DFT results

crystal	symmetry	theory	result	observed
chalcopyrite-type ZnGeP2	-	GGA-PBEsol	bulk modulus 83 GPa	bulk modulus = 79 GPa (energy-dispersive x-ray diffraction in a diamond anvil cell)
SrSi6	Cmcm	WC	density of states within about 0.4 eV of the Fermi level 0.305 states/eV per atom	-